Simulation summary

| formula | symmetry | system | theory | remark | result | experimental value |
|---|---|---|---|---|---|---|
| monoclinic CdO6Si2Sn | No. 15 | - | DFT (PBEsol) | - | theoretical E_g 2.99 eV | - |
| monoclinic Al5As6Ga | No. 8 | - | DFT (PBE) | - | lattice parameter along the a axis 15.04 Å; b-axis lattice constant 4.052 Å; lattice parameter c 9.671 Å | - |
| tetragonal In | No. 139 | - | DFT (PBE) | - | bulk elastic modulus 35 GPa | bulk modulus = 39.3 GPa (298 K) |
| orthorhombic Co2Fe3 | No. 69 | - | PET-OMat-S (machine-learned potential) | without LO-TO splitting | highest-frequency Γ mode without LO–TO splitting 288 1/cm | - |
| hcp Rh | - | (0001) facet, film 19.5 angstroms in thickness | DFT (PBE) | - | DOS near E_F (about ±0.2 eV) 1.745 states/eV per atom | - |
| KF | Fm-3m | (001) surface, 10.6 Å film | PBE+D4 | - | ionization potential 6.00 eV | KF (Fm-3m): ionisation energy = 10.44 eV (photoelectric threshold) |
| scheelite LaNbO4 | - | (001) facet, film 8.6 angstroms in thickness | WC | - | conduction band minimum below the vacuum level 2.97 eV | - |
| Cl4Cr2O4TiV | - | two-dimensional (2D) nanosheet | DFT (PBEsol) | - | mean nearest-neighbour distance 2.091 Å; thickness excluding van der Waals radii 5.154 Å; lattice parameter along the a axis 6.383 Å; b-axis lattice constant 7.683 Å; average distance between V and its 4 nearest neighbours 2.038 Å; average distance between Ti and its 4 nearest neighbours 1.990 Å | - |
| triclinic Sb2SeTe2 | No. 1 | neutral Te antisite on the Se site (Te_Se) (3-fold site), pure-element reservoirs, 30-atom supercell | r²SCAN+D3(BJ) | doubtful: it includes the strain energy of another functional's geometry | formation energy E_f 0.30 eV | - |
| KAgSb2S4 | C2 | (100) surface, 6.8 Å film | DFT (r2SCAN) | - | mean nearest-neighbour distance 2.533 Å; film thickness t from the outermost nuclear positions 6.147 Å; shortest nearest-neighbor distance 2.433 Å | - |
| L11 CuNi | No. 166 | (11-20) facet, film 4.9 angstroms in thickness | DFT (PBEsol) | - | mean nearest-neighbour distance 2.392 Å; film thickness t from the outermost nuclear positions 3.642 Å; shortest nearest-neighbor distance 2.367 Å | - |
| monoclinic Ni5Pd2 | No. 12 | - | PET-OMat-S (machine-learned potential) | - | bulk elastic modulus 189 GPa | - |
| monoclinic SSeSn | No. 11 | - | HSE06@PBE | - | theoretical smallest direct gap 1.677 eV | - |
| alpha-CrO4Sr2 | - | - | SevenNet-l3i5 (machine-learned potential) | - | mean atomic volume 13.4 Å³/atom | CrO4Sr2 (Pna21): volume = 14.80 Å³/atom (diffraction) |
| trigonal GeSi3 | No. 156 | neutral Ge-site vacancy (V_Ge), 36-atom supercell at -1.5% equibiaxial strain parallel to (0001), Si-rich growth conditions | PET-MAD-S 1.6 (machine-learned potential) | - | formation energy E_f 3.88 eV | - |
| AlGaO3 | R3c | - | DFT (PBE) | - | electron band mass 0.35 m0 | - |
| rutile GeO2 | P42/mnm | (001) surface, 4.3 Å film | DFT (LDA) | - | conduction band minimum below the vacuum level 6.32 eV | - |
| double perovskite La2MgO6Ti | - | (010) facet, film 8.4 angstroms in thickness | DFT (PBE) | doubtful: it includes the strain energy of another functional's geometry | γ_surf 1.05 J/m^2 | - |
| tetragonal Cr2Tl | No. 139 | neutral Tl-site vacancy (V_Tl), 27-atom simulation cell, Tl-rich chemical potentials | DFT (PBEsol) | - | formation energy E_f 0.68 eV | - |
| trigonal Nb3S4Se4Ta | No. 156 | N-for-S substitution (N_S) (site 1 of 4), 25% N-doped | PBE+D3(BJ) | - | lattice parameter along the a axis 3.325 Å; lattice parameter c 23.49 Å; average distance from the impurity site to the 3 nearest atoms 2.084 Å; relative change in mean atomic volume -4.132 % | - |
| SnTiSe4 | - | sheet | DFT (PBE) | - | DOS near E_F (about ±0.4 eV) 0.281 states/eV per atom | - |
| In4Al2As3N3 | Cm | - | PET-MAD-S 1.6 (machine-learned potential) | - | isotropic aggregate V_P 5.046 km s⁻¹; polycrystalline transverse sound velocity 2.588 km s⁻¹; θ_D from elastic constants 321.8 K | - |
| Rb2GeS3 | C2/m | - | HSEsol | - | theoretical max. energy gap near E_F 3.284 eV; theoretical HOMO-LUMO energy gap ΔE_HL 3.284 eV | - |
| orthorhombic AlGa2N3 | No. 71 | (010) facet, film 4.2 angstroms in thickness | DFT (PBEsol) | - | mean nearest-neighbour distance 2.050 Å; film thickness t from the outermost nuclear positions 2.145 Å; shortest nearest-neighbor distance 2.013 Å | - |
| CdZnSiS4 | Imma | - | DFT (r2SCAN) | - | mean atomic volume 19.5 Å³/atom | - |
| tetragonal C3Nb2Ta | No. 139 | neutral C antisite on the Nb site (C_Nb), pure-element reservoirs, 30-atom supercell | DFT (r2SCAN) | - | formation energy E_f 7.62 eV | - |
| trigonal C3Hf2Zr | No. 164 | (10-10) facet, film 8.6 angstroms in thickness | DFT (PBE) | - | work function Φ 3.88 eV | - |
| trigonal N2SiZn | No. 156 | - | optB88-vdW | - | mean atomic volume 10.8 Å³/atom | - |
| hcp Ag | No. 194 | (0001) facet, film 9.5 angstroms in thickness | DFT (LDA) | - | theoretical E_g 0.00 eV | bulk Ag (Fm-3m): band gap = 0 eV (a metal, no gap) |
| MgZn3O4 | Amm2 | (010) surface, 11.7 Å film | DFT (PBEsol) | doubtful: the cell's symmetry or starting geometry may have kept it from a lower structure | conduction band minimum below the vacuum level 5.87 eV | - |
| 2H-Se2W | - | S-for-Se substitution (S_Se), 1 in every 16 substituted | HSE06@PBE | - | theoretical max. energy gap near E_F 1.310 eV; theoretical HOMO-LUMO energy gap ΔE_HL 1.310 eV | undoped Se2W (P63/mmc): band gap = 1.23 eV |
| Cl4CrFe2InO4 | - | two-dimensional (2D) nanosheet | HSE03 | not the ground state | largest local spin magnetic moment μ_spin 3.975 μ_B | - |